With DFT-LDA, we obtain for Ta incorporated on the Zn sublattice (Ta_Zn) in orthorhombic ZnSiN2 [#33] (1 in every 8 substituted) (remark: doubtful: it includes the strain energy of another functional's geometry) a substitutional energy of 4.04 eV.

With r2SCAN+D3(BJ), we obtain for Se incorporated on the Ru sublattice (Se_Ru) in FeSi-type RuGe (1 in every 16 substituted) a M_tot per cell of 2 Bohr magnetons and a maximum site-projected spin moment of 0.275 Bohr magnetons.

Calculations on ZrHf5S3 [#146] with GGA-PBEsol yield a density of states within about 0.4 eV of the Fermi energy of 0.369 states/eV per atom, a Voigt–Reuss–Hill shear modulus of 59.26 GPa, a Hill-averaged Young's modulus of 156.1 GPa, a largest normal-mode wavenumber at the simulation cell's Brillouin-zone center of 368.5 cm^-1, a formation energy referenced to the P-3m1 phases of Zr2S and Hf2S of 0.407 meV atom⁻¹ and a Poisson's ratio ν_H in the Hill approximation of 0.317.

With GGA-PBEsol, we obtain for the (11-20) surface of RhCo [P-3m1] (7.8 Å film) a density of states within about 0.2 eV of the Fermi energy of 1.408 states/eV per atom, a spin polarization ratio near the Fermi energy of -18.37 % and a maximum site-projected spin moment of 1.892 Bohr magnetons.

With sX-LDA, we obtain for a neutral O vacancy (site 2 of 2) in La2Hf3O9 [I23] (28-atom cell) a calculated largest eigenvalue gap in the neighborhood of the Fermi level of 3.423 eV and a calculated E_gap (HOMO-LUMO) of 0.700 eV.

With evGW0@PBEsol, we obtain for CrW2TeO12 [#1] a calculated largest eigenvalue gap in the neighborhood of the Fermi level of 4.260 eV and a calculated E_gap (HOMO-LUMO) of 4.260 eV.

Calculations on AuAlTe2 [I-42d] with r²SCAN yield a second-order elastic constant C44 of 27.98 GPa, a Poisson's ratio ν_H in the Hill approximation of 0.334, a v_L (polycrystal) of 3.552 km s⁻¹, an isotropic aggregate V_S of 1.774 km s⁻¹ and a θ_D from elastic constants of 190.7 K.

With BLYP, we obtain for a (10-10)-oriented surface of InNi2La [#166] (7.7 Å thick film) a work function of 2.31 eV.

With r2SCAN+D3(BJ), we obtain for a (001)-oriented surface of NbTi2Ge6 [#21] (20.2 Å thick film) a density of states within about 0.2 eV of the Fermi energy of 0.510 states/eV per atom.

Calculations on neutral Ag on the Pd site (Ag_Pd) in ZnAgPd2 [#123] (supercell size: 32 atoms) with GGA-PBEsol yield a density of states within about 0.4 eV of the Fermi energy of 0.251 states/eV per atom.

With PET-MAD-S 1.6 (machine-learned potential), we obtain for FrZnBi [P-6m2] an average volume per atom of 40.1 Å³/atom.

With HSE, we obtain for HgAg2I4 [#111] a calculated largest eigenvalue gap in the neighborhood of the Fermi level of 2.181 eV and a calculated E_gap (HOMO-LUMO) of 2.181 eV. In experiments on HgAg2I4 (I-4), the band gap is 2.45 eV (nanostructure, diffuse reflectance).